First-principles data

compound & space group & case & functional & result & measured \\
\hline
bismuth monotelluride & Pm & - & r2SCAN+rVV10 & shear modulus G 14 GPa; elastic modulus 37 GPa & - \\
Cd1 Cu1 Li1 S4 Si1 & I$\bar{4}$ & - & HSEsol & theoretical VBM–CBM gap 3.21 eV & - \\
C1 Hf1 Zr1 & F$\bar{4}$3m & - & DFT-r2SCAN & electrical resistivity at 300 K 23.6 μΩ-cm & - \\
lithium gallate & Fd$\bar{3}$m & - & DFT-r2SCAN & theoretical E$_g$ (direct) 4.87 eV; theoretical band gap including spin-orbit coupling 4.80 eV & LiGaO2 (Pna21): optical gap 5.6 eV (at an unstated temperature, on a sample made by ion exchange), band gap 5.6 eV (powder, optical band gap) \\
Ag1 Mn2 Pt1 & P4/mmm & - & DFT-r2SCAN & crystallographic density D$_x$ 11.05 g/cm3; E$_{compound}$ − E$_{competing}$ phases 39 meV per atom; cohesion energy 4.14 eV atom⁻¹; density of states at the Fermi energy 0.16 per eV per atom & - \\
Cs2As6Te & Cm & - & r2SCAN+rVV10 & crystallographic density D$_x$ 3.68 g/cm3; E$_{compound}$ − E$_{competing}$ phases 122 meV per atom; cohesion energy 2.82 eV atom⁻¹ & - \\
Br2 Cl7 H4 K11 O24 Pt4 S8 & P1 & non-spin-polarized & DFT-r2SCAN & V/N 19.0 Å3/atom & - \\
sodium lutetium fluoride & P3 & - & DFT-r2SCAN & shear modulus G 48 GPa; elastic modulus 123 GPa & - \\